Computed values

- FeCoNi, (001)-oriented slab, about 11 Å thick (on the ordered crystal's own axes), with Cu for the outermost Fe: HSE06 hybrid DFT total magnetic moment per atom 1.56 Bohr magnetons per atom
- La5P4S in C2/m, monoclinic, Se(P) defect (site 1 of 2), 1 in 12: rSCAN (remark: doubtful: it includes the strain energy of another functional's geometry) ΔE_sub -1.10 eV
- W2Se3Te, freestanding sheet: DFT (PBEsol) (remark: doubtful) electron affinity 4.93 eV
- NbV4Pt5 in P4/mmm, tetragonal, Fe(Pt) defect (site 3 of 3), 10% Fe: optB88-vdW density of states N(E) averaged over approximately E_F ± 0.4 eV 0.898 states/eV per atom
- Cs2WOBrCl4 in I4mm: r2SCAN meta-GGA (remark: doubtful: the average over energy may be far from the value at the Fermi level itself, and can even change the other way) density of states N(E) averaged over approximately E_F ± 0.4 eV 0.298 states/eV per atom
- AuSn2Sb (11-20) surface in R-3m, rhombohedral, 8.4 Å film: DFT-LDA density of states N(E) averaged over approximately E_F ± 0.2 eV 0.447 states/eV per atom
- Cs2CeCl6 in P-3m1, trigonal: HSE06 hybrid DFT a-axis lattice constant 7.610 angstrom, c 6.216 angstrom, calculated density 3.295 g/cm³, mean nearest-neighbour (NN) spacing 2.876 angstrom, minimum interatomic distance 2.609 angstrom [observed: a = 7.476, c = 6.039 Å (diffraction)]
- Ti3AlC in R-3m, rhombohedral, Nb(Al) defect, 1 in 7: SevenNet-l3i5 (machine-learned potential) ΔE_sub 1.67 eV
- L21 TiCo2Al, Cr(Ti) defect, 1 in 8: DFT (PBEsol) density of states N(E) averaged over approximately E_F ± 0.4 eV 0.583 states/eV per atom, spin polarization near E_F 47.33 %, total spin magnetic moment of the cell 9.888 μB, maximum local spin moment 1.967 μB
- Ca3HfPd4 in P4/mmm, tetragonal, Zr(Hf) defect, 1 in 4: BEEF-vdW ΔE_sub 0.01 eV
- Ta2Nb3V2N7 in P3m1: r2SCAN meta-GGA E_form -1.32 eV/atom
- Sc3RhAl3Sn2 (10-10) surface in P-62m, hexagonal, 6.0 Å film: optB86b-vdW workfunction 3.99 eV
- SrRhF6 in R-3m, rhombohedral: PBEsol+SOC total magnetic moment per atom 0.11 Bohr magnetons per atom
- Nb3MoN4 in P-6m2, hexagonal, B(N) defect (next to 6 Nb), 1 in 16: AM05 density of states N(E) averaged over approximately E_F ± 0.4 eV 0.355 states/eV per atom
- WReS4, Se substituting for S (site 3 of 4) in a sheet, 1 in 24: HISS+SOC computed electronic gap between occupied and empty levels 0.768 eV
- Sc4Ag2ZnAl in R-3m, neutral Ag-on-Sc antisite (14-fold site), 32-atom cell: optPBE-vdW density of states N(E) averaged over approximately E_F ± 0.4 eV 0.892 states/eV per atom
- CaLa2O2 in I4/mmm, tetragonal: SCAN+rVV10 (remark: doubtful: it includes the strain energy of another functional's geometry) E_form -2.51 eV/atom
- LaHfRh2 in P4/mmm, (110) surface, 6.9 Å film: HSE06 hybrid DFT workfunction 3.25 eV
- ZrFe3B2 in P6/mmm, hexagonal, Cu(Fe) defect, 1 in 18: r2SCAN meta-GGA a-axis lattice constant 4.876 angstrom, c 3.098 angstrom, ⟨d⟩ from the doped site to its 4 NNs 2.126 angstrom, relative change in volume per atom -0.792 %
- Ge2BiGaTe5 in R3m, rhombohedral, neutral Ge(Bi) defect, 36-atom cell, from the pure elements: r2SCAN+rVV10 E_f 0.29 eV
- AsP5, neutral V(P) defect (site 4 of 5) in a sheet, 30-atom cell: r2SCAN meta-GGA (remark: doubtful) ionization potential 5.40 eV
- ZrReSe4, freestanding sheet: HSE06 hybrid DFT workfunction 5.53 eV
- Pd5SnSi in P4/mmm: r2SCAN meta-GGA a-axis lattice constant 3.973 angstrom, c 6.938 angstrom [observed: a = 3.95, c = 6.959 Å (cell quoted from ICSD entry 649621)]
- Pb4Sn2Se5Te in P3m1, trigonal, In(Pb) defect (site 1 of 4), 1 in 12: DFT (PBEsol) ΔE_sub 0.39 eV
- SrAgAl6 in P4/mmm, tetragonal, neutral V(Al) defect (5-fold site), 32-atom cell, from the pure elements: rSCAN (remark: doubtful: it includes the strain energy of another functional's geometry) E_f 1.29 eV
- Sc5Te4 in I4/m, tetragonal: DFT-LDA density of states N(E) averaged over approximately E_F ± 0.4 eV 1.100 states/eV per atom
- SnGeSiO6 in P312, trigonal: rigid-ion Morse (force field) C44 137.3 GPa, Poisson's ratio (Voigt–Reuss–Hill average) 0.268, polycrystalline P-wave velocity 8.517 km/s, aggregate shear-wave velocity V_S 4.797 km/s, θ_D from the mean sound velocity 739.9 K
- Cd4HgS4Te in Cm, (010) surface, 4.2 Å film: HISS electron affinity 3.41 eV
- B8 AlP, neutral V(P) defect, 48-atom cell: DFT-LDA density of states N(E) averaged over approximately E_F ± 0.4 eV 0.153 states/eV per atom
- BaCrO4 in I41/amd, (100) surface, 11.7 Å film: PET-OMat-S (machine-learned potential) surface energy per unit area 0.21 J m⁻²
- Y3Sc2AlIn2N8 in P2/m: MACE-MPA-0 (machine-learned potential) (remark: doubtful: the cell and its end members may not have kept one structure) ΔH_mix relative to Y3Sc3In2N8 (P2/m) and Y3Al3In2N8 (P2/m) 14.06 meV/atom
- MoPd3 in R-3m, (11-20) surface, 8.2 Å film: MS-B86bl density of states N(E) averaged over approximately E_F ± 0.2 eV 0.985 states/eV per atom